Task: estimate the r2SCAN+rVV10 result for Hf₄Ir₃Cu (Pmm2).
Answer: electronic density of states near the Fermi level (within about 0.4 eV) 0.571 states/eV per atom

Task: estimate the revTPSS result for Ba2HfO4 (I4/mmm).
Answer: calculated E_g^dir 3.689 eV

Q: What does r2SCAN+SOC give for a copper-for-zinc substitution (site 2 of 3) in Ca₂Pt₃PdZn₄ (C222) (site fraction 1/12)?
A: The electronic density of states near the Fermi level (within about 0.4 eV) is 0.272 states/eV per atom.

Q: What does DFT (PBEsol) give for S substituting for N in Mo3Pd2N (P4132) (1 in 4)?
A: The energy of substitution is 1.12 eV.

Task: estimate the DFT (PBEsol) result for ScNi₂Al₂ (P4/nmm).
Answer: volume per atom 14.8 Å3/atom

Q: What does vdW-DF give for Co₂Al₅ (P6₃/mmc) (remark: doubtful: the average over energy may be far from the value at the Fermi level itself, and can even change the other way)?
A: The electronic density of states near the Fermi level (within about 0.4 eV) is 0.278 states/eV per atom.

In the lab, CdZn4S5 (alloy, F-43m) shows a band gap of 3.25 eV (film, 190 nm, optical absorption).
Task: estimate the hybrid DFT (HSE06) result for CdZn4S5 (Imm2).
Answer: calculated E_g 2.90 eV

Q: What does SevenNet-l3i5 (machine-learned potential) give for NbVC (Pnma) (remark: without LO-TO splitting)?
A: The top zone-centre optical mode is 628 cm-1.